Computed values

[PET-OMat-S (machine-learned potential)] Fe3Co3Ni2 [P2/m], 1 + 1 superlattice: average volume per atom = 11.2 A^3/atom
[DFT (PBEsol)] bcc metallic silver: average volume per atom = 16.8 A^3/atom [lab value: Ag (Fm-3m): volume 16.87 Å³/atom (diffraction)]
[DFT (PBEsol)] CuAgIn2Te4 [#6], 1 + 1 superlattice: average volume per atom = 31.4 A^3/atom
[DFT-LDA] tin antimonide (SnSb) [#53], 4 + 4 superlattice: average volume per atom = 27.1 A^3/atom [lab value: SnSb (Fm-3m): volume 28.79 Å³/atom (diffraction)]